{"compound": "Ni2InSb", "space_group": "Pmn21", "method": "PBEsol", "cell parameter a [Å]": 3.838, "b-axis length [Å]": 6.102, "c lattice constant [Å]": 5.484, "theoretical density [g/cc]": 9.154, "⟨d_NN⟩ [Å]": 2.559, "minimum distance between any two atoms [Å]": 2.510}
{"compound": "ordered PbS0.25Se0.5Te0.25", "space_group": "C2/m", "method": "PBEsol", "cell parameter a [Å]": 14.39, "b-axis length [Å]": 4.335, "c lattice constant [Å]": 7.488, "theoretical density [g/cc]": 8.270, "⟨d_NN⟩ [Å]": 3.028, "angle β between the conventional lattice vectors a and c [deg]": 99.86}
{"compound": "Al6As2PSb3", "space_group": "P31m", "method": "PBEsol", "cell parameter a [Å]": 7.191, "c lattice constant [Å]": 6.842}
{"compound": "GaAl5N6", "space_group": "R3", "system": "Mg substituting for Al (site 3 of 3), 1 in 20", "method": "PBE", "cell parameter a [Å]": 5.463, "c lattice constant [Å]": 15.22, "⟨d⟩ from the doped site to its 4 NNs [Å]": 2.047, "volume change per atom [%]": 1.003}
{"compound": "GaAlAs2", "space_group": "P3m1", "method": "r2SCAN", "cell parameter a [Å]": 4.000, "c lattice constant [Å]": 19.78}
{"compound": "ordered Hf0.25Zr0.25Ti0.5O2", "space_group": "I-4m2", "method": "PBE", "cell parameter a [Å]": 6.829, "c lattice constant [Å]": 6.417}
{"compound": "AlB2-type TaB2", "space_group": "P6/mmm", "system": "under +0.75% of biaxial strain in the (0001) plane", "method": "PBE", "cell parameter a [Å]": 3.121, "c lattice constant [Å]": 3.305, "experiment": "unstrained TaB2 (AlB2 type, P6/mmm): a = 3.078, c = 3.265 Å"}
{"compound": "ordered ZrSe1.5S0.5", "space_group": "Cm", "method": "PBE+D3(BJ)", "cell parameter a [Å]": 13.57, "b-axis length [Å]": 3.715, "c lattice constant [Å]": 6.422, "theoretical density [g/cc]": 5.254, "⟨d_NN⟩ [Å]": 2.618, "angle β between the conventional lattice vectors a and c [deg]": 118.2}
{"compound": "Ge5SiP6", "space_group": "Cm", "method": "PBE+D3(BJ)", "cell parameter a [Å]": 14.47, "b-axis length [Å]": 3.657, "c lattice constant [Å]": 8.980, "theoretical density [g/cc]": 4.072, "⟨d_NN⟩ [Å]": 2.344, "angle β between the conventional lattice vectors a and c [deg]": 97.88}
{"compound": "ordered In0.5Al0.5N", "space_group": "P3m1", "system": "Cd-for-Al substitution, 1 in 9", "method": "r2SCAN", "cell parameter a [Å]": 3.335, "c lattice constant [Å]": 5.488, "⟨d⟩ from the doped site to its 4 NNs [Å]": 2.265, "volume change per atom [%]": 2.221}
{"compound": "KYS2", "space_group": "R-3m", "system": "As-for-S substitution, 7.14% As", "method": "PBE", "cell parameter a [Å]": 4.070, "c lattice constant [Å]": 22.16, "⟨d⟩ from the doped site to its 3 NNs [Å]": 2.897, "volume change per atom [%]": 1.233}
{"compound": "ordered Cd0.5Zn0.5S0.5Se0.5", "space_group": "P3m1", "method": "PBE", "cell parameter a [Å]": 4.108, "c lattice constant [Å]": 13.60}
{"compound": "SnBiSbTe4", "system": "free-standing 2D crystal", "method": "PBE", "cell parameter a [Å]": 4.401, "thickness t measured between outermost atomic centres [Å]": 11.21}
{"compound": "ordered Sc0.75Ga0.25N", "space_group": "Pm", "system": "O-for-N substitution (next to 5 Sc), 1 in 16", "method": "PBE", "cell parameter a [Å]": 4.527, "b-axis length [Å]": 3.627, "c lattice constant [Å]": 6.361, "⟨d⟩ from the doped site to its 5 NNs [Å]": 2.219, "volume change per atom [%]": -0.247}
{"compound": "SiO2", "space_group": "Cm", "method": "PBE", "cell parameter a [Å]": 10.47, "b-axis length [Å]": 15.25, "c lattice constant [Å]": 9.028, "experiment": "a = 10.336, b = 15.018, c = 8.864 Å (298 K, synchrotron powder XRD, on the paper's own axes)"}
{"compound": "LiFeP", "space_group": "P4/nmm", "system": "Cl-for-P substitution, 1 in 8", "method": "PBEsol", "cell parameter a [Å]": 3.658, "c lattice constant [Å]": 5.780, "⟨d⟩ from the doped site to its 4 NNs [Å]": 2.147, "volume change per atom [%]": -0.220}